First-principles data

Q: What does LAK give for SrIn2As2 in P63/mmc, No. 194?
A: The lattice constant a is 4.322 Å and the lattice constant c is 18.552 Å.
When it is measured, a = 4.215, c = 18.067 Å (hexagonal).

Q: What does DFT-PBEsol give for Tl2CeP2S7 in P21/c, No. 14?
A: The lattice constant a is 9.224 Å, the lattice constant b is 6.662 Å, the lattice constant c is 20.361 Å and the cell angle β is 108.53 degrees.

Q: What does PBE+D3 give for Bi2Hg3S2Cl8 in C2/m?
A: The lattice constant a is 13.071 Å, the lattice constant b is 7.442 Å, the lattice constant c is 9.314 Å and the cell angle β is 117.51 degrees.
Experimentally, it has a = 12.938, b = 7.383, c = 9.261 Å (on the paper's own axes).

Task: estimate the optB88-vdW result for LiClO4 in Pnma, No. 62.
Answer: lattice constant a 8.702 Å, lattice constant b 6.756 Å and lattice constant c 4.817 Å
Measurements on it find a = 8.657, b = 6.913, c = 4.832 Å (diffraction, on the paper's own axes).

Task: estimate the r2SCAN0 result for TiCoSn in F-43m, No. 216.
Answer: lattice constant a 6.015 Å
Experiment gives it a = 6.009 Å (diffraction).

Task: estimate the RPBE result for CeCu2Si2 in I4/mmm, No. 139.
Answer: lattice constant a 4.117 Å and lattice constant c 9.930 Å
As measured, it has a = 4.1, c = 9.94 Å (ThCr2Si2 type).

Task: estimate the vdW-DF-cx result for Ca3WO6 in P21/c.
Answer: lattice constant a 5.509 Å, lattice constant b 5.805 Å, lattice constant c 9.664 Å and cell angle β 124.45 degrees
When it is measured, a = 5.54, b = 5.79 Å (powder XRD, on the paper's own axes).

Q: What does DFT-PBE give for alpha-CuSCN?
A: The lattice constant a is 6.707 Å, the lattice constant b is 11.027 Å and the lattice constant c is 7.266 Å.
Experimentally, it has a = 6.662, b = 10.994, c = 7.224 Å (diffraction, on the paper's own axes).

Q: What does vdW-DF3-opt2 give for La3Ni in Pnma, No. 62?
A: The lattice constant a is 7.072 Å, the lattice constant b is 10.069 Å and the lattice constant c is 6.499 Å.

Task: estimate the r2SCAN0 result for K3Ta2AsS11 in Cc, No. 9.
Answer: lattice constant a 14.374 Å, lattice constant b 12.708 Å, lattice constant c 9.612 Å and cell angle β 99.74 degrees

Q: What does revTPSS give for α-Ti in P63/mmc, No. 194?
A: The lattice constant a is 2.913 Å and the lattice constant c is 4.616 Å.
Experiment gives Ti (P63/mmc) a = 2.95, c = 4.69 Å (hcp, 293 K, derived from rounded cell volume and c/a).

Q: What does vdW-DF-cx give for Cu3Au-type PtCu3?
A: The lattice constant a is 3.681 Å.
Experimentally, it has a = 3.717 Å (cubic).